antifluorite Mg2Ge (space group Fm-3m) | HISS | atomic volume: 21.5 A^3/atom
CaV2O6 (space group C2/m), -4.5% biaxial strain in the (001) plane, other dimensions held | DFT (LDA) | strain energy: 20.09 meV/atom | average of the two in-plane principal stresses (tension taken as positive): -4.712 GPa
Ta2Ni (space group Fmmm) | DFT-HSE06 (remark: without LO-TO splitting) | highest-frequency Γ mode without LO–TO splitting: 218 1/cm
PtGe2 (space group Pnnm) | r2SCAN+rVV10 | formation energy: -0.33 eV/atom
TaTe4 (space group P4/mcc), -0.8% uniaxial strain along [001] | DFT-r2SCAN (remark: without LO-TO splitting) | highest-frequency Γ mode without LO–TO splitting: 178 1/cm
Li2ThSnSe4 (space group P2/m), -3% biaxial strain in the (001) plane | DFT-PBEsol | softest optical mode frequency at q = 0 (negative if unstable): 34.75 1/cm
Ge4F4I3Br (space group Cm) | r2SCAN+rVV10 | harmonic mean of the directional hole effective masses: 1.885 mₑ | max. Γ phonon freq. (computed cell): 504.3 1/cm
GeCu2O4 (space group Fddd), +1% biaxial strain in the (110) plane | DFT-PBEsol (remark: doubtful: it relaxed to a cell whose proportions differ from the given one's by over 8%) | largest local spin magnetic moment μ_spin: 0.557 μB | strain energy: 0.979 meV/atom | average of the two in-plane principal stresses (tension taken as positive): 1.424 GPa; vs observed: unstrained GeCu2O4 (I41/amd): ordered moment 0.89 μB (for Cu, 2 K, neutron powder diffraction)